Simulation summary

crystal, space group, system, method, calculated VBM–CBM gap [eV], expt.
monoclinic K4NiPdSe4, "C2/m, no. 12", in the K4NiPdTe4 lattice, r2SCAN50, 3.42, -
triclinic C4H5F3O3, "P-1, no. 2", under 6 GPa pressure, r2SCAN+D3(BJ)-ATM+SOC, 5.28, -
KNiO6I, P312, -, PBEsol+U, 1.85, -
CeRh3B, Pm-3m, -, GGA-PBEsol, 0.00, "band gap = 0 eV (a metal, no gap)"